First-principles data

Cs2LiLuCl6 (R-3m), +2.4% uniaxial strain along [11-20] by DFT-LDA => lattice constant c 35.22 Å, density 4.184 g/cm³, mean distance to the nearest neighbour 2.685 Å, shortest distance from Cl to its first shell of neighbours 2.404 Å, longest distance from Cl to its first shell of neighbours 2.624 Å, mean transverse strain -0.634 %
Ge4SSe3 (Pm), +1% uniaxial strain along [001] by GW (G0W0@PBE) => calculated smallest direct gap 1.285 eV
W₄S₅Se₃ (#8), Cm atomic arrangement with 55% mixed pairs by PBE+D3(BJ) => density 8.503 g/cm³, mean distance to the nearest neighbour 2.437 Å, lattice constant a 12.96 Å, lattice constant b 6.407 Å, lattice constant c 5.542 Å, β of the conventional cell 105.9 °
CuAu-ordered Ga2PAs (P-4m2) by PET-OMAD-S (machine-learned potential) (remark: without LO-TO splitting) => top optical phonon 340 cm-1
Fe2O3 (R-3c), -1% uniaxial strain along [11-20] by DFT (PBE) => volume 9 Å³/atom; vs measured: unstrained Fe2O3 (R-3c): volume = 10.06 Å³/atom (diffraction)
Pd₂MnNiO₄ (#10), in the unit cell of Pd₂CoNiO₄ by DFT (PBEsol) => net moment 0.5 μB/atom
HfZr₂SiO₈ (#6) by r2SCAN meta-GGA => hole mass (harmonic mean over directions) 2.131 m_e
C14 Laves phase NbFe2 (P63/mmc) by DFT (PBE) => density of states within about 0.4 eV of the Fermi level 1.375 states/eV per atom, spin polarisation near the Fermi level -5.65 %, largest spin moment on one atom 1.490 μB